[HSE06] AuGeAs2 [I-42d], Ga substituting for Au, 1 in 8: electronic DOS in a window of about ±0.4 eV centered on the Fermi energy = 0.309 states/eV per atom
[vdW-DF3-opt1] Zr5Si3N [P63/mcm], substitutional Hf on the Zr site (8-fold site), 1 in every 20 substituted: electronic DOS in a window of about ±0.4 eV centered on the Fermi energy = 0.450 states/eV per atom
[PBEsol] In3AlN3P [P3m1], Pb substituting for In (next to 4 N), 1 in 12: electronic DOS in a window of about ±0.4 eV centered on the Fermi energy = 0.151 states/eV per atom
[r²SCAN] CaZn2Sn2 [P4/nmm], neutral vacancy on the Zn sublattice (5-fold site), 30-atom supercell: electronic DOS in a window of about ±0.4 eV centered on the Fermi energy = 0.252 states/eV per atom
[LDA] inverse Heusler Fe2CoGe, substitutional Ga on the Co site, 1 in every 8 substituted: electronic DOS in a window of about ±0.4 eV centered on the Fermi energy = 0.780 states/eV per atom, spin polarization P close to the Fermi level = -20.03 %, net spin magnetization integrated over the cell = 38.14 μB, largest local spin magnetic moment μ_spin = 2.490 μB
[r²SCAN] Y3WO7 [C2221]: electronic DOS in a window of about ±0.4 eV centered on the Fermi energy = 0.230 states/eV per atom
[PBEsol] Mg5Rh2Pt [Pbam], neutral Rh on the Pt site, 32-atom supercell: electronic DOS in a window of about ±0.4 eV centered on the Fermi energy = 0.387 states/eV per atom
[HSE06] Sc5HfZn6 [Cmmm]: electronic DOS in a window of about ±0.4 eV centered on the Fermi energy = 0.563 states/eV per atom
[r²SCAN] Ba3ScHf2O9 [P-3m1], neutral N interstitial, 30-atom cell (remark: doubtful: the average over energy may be far from the value at the Fermi level itself, and can even change the other way): electronic DOS in a window of about ±0.4 eV centered on the Fermi energy = 0.091 states/eV per atom
[revTPSS] Pd15WAl32 [Im-3m] (remark: doubtful): electronic DOS in a window of about ±0.4 eV centered on the Fermi energy = 0.376 states/eV per atom
[AM05] tungsten diarsenide [C2/m]: electronic DOS in a window of about ±0.4 eV centered on the Fermi energy = 0.409 states/eV per atom
[PBEsol] Cu5Al4 [I4/mmm]: electronic DOS in a window of about ±0.4 eV centered on the Fermi energy = 0.315 states/eV per atom
[vdW-DF] cubic spinel CuRh2O4: electronic DOS in a window of about ±0.4 eV centered on the Fermi energy = 0.893 states/eV per atom, spin polarization P close to the Fermi level = -15.35 %, largest local spin magnetic moment μ_spin = 0.207 μB; vs measured: CuRh2O4 (I41/amd): ordered moment 0.56 μB (for Cu, reduced by quantum fluctuations, at 4 K, by neutron diffraction, on a powder)
[r²SCAN] Mg2Zr2Cd [I4/mmm]: electronic DOS in a window of about ±0.4 eV centered on the Fermi energy = 0.825 states/eV per atom
[r²SCAN] PdAl [P213], Mg substituting for Al, 1 in 16: electronic DOS in a window of about ±0.4 eV centered on the Fermi energy = 0.289 states/eV per atom
[OFR2] ordered TaW0.75Mo0.25 [Pmmm], substitutional Nb on the Ta site (next to 4 Mo and 4 W), 1 in every 16 substituted: electronic DOS in a window of about ±0.4 eV centered on the Fermi energy = 0.797 states/eV per atom